Simulation summary

* ZrTiO4 (P2/c): r²SCAN bulk modulus 202 GPa [observed: ZrTiO4 (columbite-type (alpha-PbO2), disordered cations, Pbcn): bulk modulus 144 GPa (ceramic, 300 K, high-pressure x-ray diffraction)]